Computed values

Compound	Symmetry	observed	Method	Volume [Å³ per atom]
NiP	Fm$\bar{3}$m, No. 225	NiP (Pbca): volume = 12.72 Å³/atom (diffraction)	GGA-PBE	16.3
Co3Ge	Pm-3m	-	r2SCAN meta-GGA	11.6
NaCuS	P4/nmm	-	GGA-PBE	17.1
Ba$_2$CuO$_5$Tc	Pmmm, No. 47	-	r2SCAN+rVV10	14.0